With MS-B86bl, we obtain for tetragonal MgTl2Se4 (P-42m) a formation enthalpy of -0.5 eV/atom.
Calculations on Ge6Se5Te (C2/m) with PET-MAD-S 1.6 (machine-learned potential) yield a formation enthalpy of -0.1 eV/atom.
Calculations on InSb (C2/m) with r²SCAN yield a formation enthalpy of 0.1 eV/atom. Experimentally, InSb (cubic, F-43m) has a formation enthalpy of -30.5 kJ/mol, or -0.158 eV/atom (298 K).
Calculations on orthorhombic TaNbZr2Ti4As4 (Amm2) with rMS-RPBEl (remark: doubtful: it includes the strain energy of another functional's geometry) yield a formation enthalpy of -0.8 eV/atom.
With DFT-LDA, we obtain for Cd2Pb2Sb3P (C2) (remark: doubtful: it includes the strain energy of another functional's geometry) a formation enthalpy of 0.1 eV/atom.
Calculations on trigonal WSSe (P3m1) (ordering with P3m1 symmetry, 13% of pairs unlike) with DFT-LDA (remark: doubtful: it includes the strain energy of another functional's geometry) yield a formation enthalpy of -0.8 eV/atom.
Calculations on orthorhombic SrPbCuO2F2 (Cmcm) with r2SCAN+rVV10 yield a formation enthalpy of -2.3 eV/atom.
Calculations on GeBi2Te4 (R-3m) with PET-OMAD-S (machine-learned potential) (remark: doubtful: it includes the strain energy of another functional's geometry) yield a formation enthalpy of -0.2 eV/atom. In the lab, it shows a formation enthalpy of -149.8 kJ/mol (powder, 298 K, EMF of concentration cells).
With r2SCAN-L, we obtain for orthorhombic Ti5In3 (Cmmm) (remark: doubtful: it includes the strain energy of another functional's geometry) a formation enthalpy of -0.1 eV/atom.
With SevenNet-0 (machine-learned potential), we obtain for Cr3S4 (R-3) a formation enthalpy of -0.7 eV/atom. Measurements on Cr3S4 (brezinaite, C2/m) find a formation enthalpy of -599.2 kJ/mol (298.15 K).
With r2SCAN+rVV10, we obtain for K2HgSiTe4 (P42/mcm) (P-42m order with 0% unlike pairs) (remark: doubtful: it includes the strain energy of another functional's geometry) a formation enthalpy of -0.6 eV/atom.
Calculations on trigonal Ga8P4As3Sb (P3m1) with GGA-PBEsol yield a formation enthalpy of -0.3 eV/atom.
With GGA-PBEsol, we obtain for orthorhombic Nb3SiC (Cmcm) a formation enthalpy of -0.7 eV/atom.
Calculations on hexagonal Cu9InSn2 (P-6m2) with GGA-PBEsol yield a formation enthalpy of 0.3 eV/atom.
With OFR2, we obtain for rhombohedral MnPt7 (R-3m) (remark: doubtful: it includes the strain energy of another functional's geometry) a formation enthalpy of -0.2 eV/atom.
Calculations on AgBGeS4 (I-4) with MS0 yield a formation enthalpy of -0.4 eV/atom.
Calculations on rhombohedral MnFe3 (R-3m) with DFT-LDA (remark: doubtful: it includes the strain energy of another functional's geometry) yield a formation enthalpy of 0.1 eV/atom.
With r2SCAN+D3(BJ), we obtain for monoclinic C16H8Br2P2O2 (P2_1/c) (remark: doubtful: the cells may differ in a second way, such as a distortion that only some of them made, so their differences needn't come from the stated change) a formation enthalpy of -0.1 eV/atom.
With N12, we obtain for InCuS (R-3m) a formation enthalpy of 0.0 eV/atom.
Calculations on hexagonal titanium monocarbide (P6_3/mmc) with HSE (remark: doubtful: it includes the strain energy of another functional's geometry) yield a formation enthalpy of -0.5 eV/atom. Experimentally, TiC (Fm-3m) has a formation enthalpy of -184.1 kJ/mol (298.15 K, oxygen bomb calorimetry).
With r²SCAN, we obtain for monoclinic RbKCuAs (P2_1/m) a formation enthalpy of -0.4 eV/atom.
Calculations on trigonal ScInPbCl6 (P312) with SCAN (remark: doubtful: it includes the strain energy of another functional's geometry) yield a formation enthalpy of -1.8 eV/atom.
Calculations on orthorhombic HfTi2N (Cmmm) with SevenNet-l3i5 (machine-learned potential) yield a formation enthalpy of -1.0 eV/atom.
Calculations on Cs2IrF6 (Fm-3m) with GGA-PBEsol yield a formation enthalpy of -2.2 eV/atom.
Calculations on cubic Ba4Al6O12S (I-43m) with HSE yield a formation enthalpy of -3.2 eV/atom.
Calculations on orthorhombic Hf2Zr4RuSn2 (Amm2) with rVV10 (remark: doubtful: it includes the strain energy of another functional's geometry) yield a formation enthalpy of -0.3 eV/atom.
Calculations on tetragonal AgCuHgGeS4 (I-4) with PBEsol+D3 (remark: doubtful: it includes the strain energy of another functional's geometry) yield a formation enthalpy of -0.3 eV/atom.
With HSE, we obtain for trigonal Ge2Ga2Te5 (P-3m1) (remark: doubtful: it includes the strain energy of another functional's geometry) a formation enthalpy of -0.1 eV/atom.
Calculations on tetragonal ScZr3Cu4 (I4/mmm) (ordering with I4/mmm symmetry, 50% of pairs unlike) with PET-OMat-S (machine-learned potential) yield a formation enthalpy of -0.1 eV/atom.
Calculations on orthorhombic ordered Sn0.25Ge0.75Te (Pmmm) with GGA-PBEsol yield a formation enthalpy of -0.1 eV/atom.
Calculations on monoclinic Mg3Bi2S2Cl8 (C2/m) with r2SCAN+D4 yield a formation enthalpy of -1.4 eV/atom.
Calculations on rhombohedral FeCo3Ni3 (R3m) with MACE-MPA-0 (machine-learned potential) yield a formation enthalpy of 0.0 eV/atom.